Task: estimate the PET-OMat-S (machine-learned potential) result for In2 P1 Sb1 (No. 156) (P3m1 order with 50% unlike pairs).
Answer: average volume per atom 31.4 A^3/atom

Task: estimate the DFT (PBEsol) result for Ba2 O6 Sn1 Ti1 (No. 123) (-0.75% biaxial strain in the (110) plane).
Answer: average volume per atom 13.3 A^3/atom

Task: estimate the r2SCAN meta-GGA result for C3 N3 Nb2 Ti4 (No. 6) (-0.8% biaxial strain in the (001) plane).
Answer: average volume per atom 10.2 A^3/atom

Task: estimate the DFT (PBE) result for CaF2 (Fm-3m).
Answer: average volume per atom 14.0 A^3/atom
When CaF2 (Fm-3m) is measured, the volume is 13.59 Å³/atom (298 K, diffraction).

Q: What does DFT (PBE) give for Pb4Zn2SeTe5 (Pm) (-1% uniaxial strain along [100])?
A: The average volume per atom is 34.4 A^3/atom.

Task: estimate the DFT-LDA result for α-aluminum fluoride (remark: doubtful: it relaxed to a cell whose proportions differ from the given one's by over 8%).
Answer: average volume per atom 9.7 A^3/atom
Measurements on it find a volume of 10.92 Å³/atom (diffraction).

Task: estimate the DFT (PBE) result for Ga1 In1 O6 Sc2 (No. 8) (-1.5% uniaxial strain along [010]).
Answer: average volume per atom 12.2 A^3/atom

Q: What does PET-MAD-S 1.6 (machine-learned potential) give for PdS (palladium sulfide) (No. 194)?
A: The average volume per atom is 16.4 A^3/atom.
Experimentally, PdS (P42/m) has a volume of 17.08 Å³/atom (diffraction).

Task: estimate the GFN1-xTB (tight binding) result for Ga1 In1 N2 (No. 8).
Answer: average volume per atom 14.9 A^3/atom

Q: What does PET-MAD-S 1.6+D3(BJ) (machine-learned potential) give for cubic double perovskite Ba2BiTaO6 (-1.5% uniaxial strain along [001])?
A: The average volume per atom is 15.6 A^3/atom.

Task: estimate the DFT (PBEsol) result for Ge8 Hf4 Pd1 (No. 25) (at 5 GPa).
Answer: average volume per atom 16.8 A^3/atom

Task: estimate the SevenNet-0 (machine-learned potential) result for Nb3 O8 V1 (No. 10) (-3% biaxial strain in the (001) plane).
Answer: average volume per atom 12.0 A^3/atom